Within PBEsol, tetragonal Cu2PdZr2 (I4/mmm) is found to have an elastic constant C33 of 182.0 GPa, an elastic constant C44 of 59.18 GPa and a Poisson's ratio from the Hill-averaged bulk and shear moduli of 0.409.
Within HISS+SOC, monoclinic MgPbS2 (C2/m) is found to have a calculated E_gap of 1.3 eV.
tetragonal Al3CoPt2 (P4/mmm) was studied in HSE06 (remark: without LO-TO splitting), where its maximum zone-center phonon frequency (no LO-TO splitting) equals 388 1/cm.
Within PBEsol+DMFT, monoclinic CdCo2Sc (C2/m) is found to have a largest local d moment surviving at long times in the paramagnet of 0.434 μ_B, a largest instantaneous d-shell magnetic moment of 1.425 μ_B and a ratio of the quasiparticle effective mass to the band mass of 1.784.
cubic Co4RhV (F-43m) was studied in MACE-MPA-0 (machine-learned potential), where its E_form equals -0.1 eV per atom.
monoclinic Ag2CuO6Pd3 (P2/m) was studied in HSE06, where its V/N equals 13 Å^3/atom.
Within sX-LDA, SrAl2C2 (P-3m1) is found to have a calculated E_gap of 0.7 eV.
orthorhombic HfNiSi3Zr (Amm2) (in the unit cell of ZrTiNiSi3) was studied in PET-OMat-S (machine-learned potential) (remark: without LO-TO splitting), where its maximum zone-center phonon frequency (no LO-TO splitting) equals 401 1/cm.
Within PBEsol, trigonal magnesium orthosilicate (P-3m1) (under uniaxial strain of +1.2% in the [1-100] direction) (remark: without LO-TO splitting) is found to have a maximum zone-center phonon frequency (no LO-TO splitting) of 955 1/cm. Experimentally, unstrained Mg2SiO4 (spinel, Fd-3m) has a highest zone-centre phonon of 837 cm⁻¹ (powder, micro-Raman).
Within PET-OMat-S (machine-learned potential), hexagonal AsCs2SbZn2 (P-6m2) is found to have a lowest q = 0 optical phonon frequency ν_opt (minus sign if imaginary) of 35.33 1/cm.
Within r2SCAN, monoclinic CdCu2GeS3Se (Cm) is found to have a calculated E_gap of 0.6 eV.
rhombohedral In2N4ScY (R-3m) was studied in PBEsol (remark: doubtful), where its CBM effective mass equals 0.60 m₀.
Within r2SCAN+rVV10, tetragonal AgBaGa3 (I-4m2) is found to have an E_form of -0.4 eV per atom.
Within PET-MAD-S 1.6 (machine-learned potential), orthorhombic CuIr3 (Cmmm) is found to have a V/N of 14 Å^3/atom.
Within PBEsol, trigonal FRuTe (P3m1) (remark: doubtful: the run may have ended in a false, metastable or unconverged electronic or spin state) is found to have a net magnetic moment μ of 0.0 μ_B/atom.
Within HSE06, orthorhombic Au2Mo3Ta (Amm2) is found to have a near-Fermi-level density of states (DOS, window half-width ≈ 0.4 eV) of 0.510 states/eV per atom and a highest zone-center phonon frequency of the computed cell of 242.2 1/cm.
ZrVS4 (Cm) (on the lattice of ZrMoS4) was studied in r2SCAN+D3(BJ), where its net magnetic moment μ equals 0.2 μ_B/atom.
Within SevenNet-l3i5+D3(BJ) (machine-learned potential), tetragonal rubidium azide (P4/mmm) is found to have a modulus of rigidity (Hill average) of 6.85 GPa, a Young's modulus E in the Hill approximation of 18.58 GPa, an elastic constant C11 of 32.90 GPa, an elastic constant C12 of 11.40 GPa, an elastic constant C13 of 11.66 GPa and an elastic constant C33 of 69.50 GPa.
tetragonal Co4Ge3La2Zn (P-4m2) was studied in MACE-MPA-0 (machine-learned potential), where its E_form equals -0.5 eV per atom.
Within AM05, rhombohedral ordered Mg0.75Hg0.25Te (R3m) (remark: doubtful: it includes the strain energy of another functional's geometry) is found to have an E_form of -0.6 eV per atom.
KTlTeSe4 (Cm) (+2.4% biaxial strain in the (001) plane, other dimensions held) was studied in r2SCAN (remark: doubtful), where its mean electronic dielectric constant ε∞ equals 8.994 and its n_avg (long-wavelength limit, mean over directions) equals 2.999.
AsOBr (P4/nmm) was studied in r2SCAN+D3(BJ), where its calculated Eg^dir equals 2.090 eV.
Ti3Mo5 (Fmmm) was studied in HSEsol, where its near-Fermi-level density of states (DOS, window half-width ≈ 0.2 eV) equals 0.838 states/eV per atom.
rhombohedral AsBiIrLiO6 (R3) was studied in r2SCAN, where its CBM effective mass equals 1.01 m₀.
Within r2SCAN, tetragonal Ag2Ti (P4/nmm) is found to have a near-Fermi-level density of states (DOS, window half-width ≈ 0.2 eV) of 0.515 states/eV per atom, a direction-averaged Drude plasma frequency of 4.900 eV, a basal-plane Drude plasma energy ħω_p of 4.885 eV, a c-axis Drude plasma frequency of 4.928 eV, an orientationally averaged ρλ figure of merit of 12.62 10⁻¹⁶ Ω m² and a ρλ perpendicular to the c-axis of 14.42 10⁻¹⁶ Ω m².
NiCuTe (P4/nmm) was studied in HISS, where its near-Fermi-level density of states (DOS, window half-width ≈ 0.2 eV) equals 0.297 states/eV per atom.
Within r2SCAN, In4GeSb2Se (I-42m) is found to have a calculated E_gap of 0.0 eV.
Within optB86b-vdW, triclinic AgAl2C2Cl8CuO2 (P1) (under uniaxial strain of +1.5% in the [010] direction) is found to have a calculated E_gap of 3.6 eV.
Ba3LaO4 (I4/mmm) was studied in PBEsol, where its elastic constant C33 equals 147.0 GPa, its elastic constant C44 equals 37.31 GPa, its Poisson's ratio from the Hill-averaged bulk and shear moduli equals 0.301, its longitudinal wave velocity of the polycrystalline aggregate equals 4.665 km/s, its transverse sound velocity vt of the polycrystalline aggregate equals 2.489 km/s and its elastic-constant Debye temperature TD equals 307.9 K.
Within r2SCAN, tetragonal IrSi2Ti2 (P4/mbm) is found to have an E_form of -1.0 eV per atom.
Within r2SCAN, monoclinic Cs2Pb2S2Se2Sr (C2/m) (remark: doubtful) is found to have a CBM effective mass of 0.43 m₀.
Within MACE-MPA-0 (machine-learned potential), cubic Mo7Nb (Im-3m) is found to have a modulus of rigidity (Hill average) of 107.4 GPa, a Young's modulus E in the Hill approximation of 287.5 GPa, an elastic constant C11 of 517.2 GPa, an elastic constant C12 of 187.3 GPa, an elastic constant C44 of 80.03 GPa and a Poisson's ratio from the Hill-averaged bulk and shear moduli of 0.339.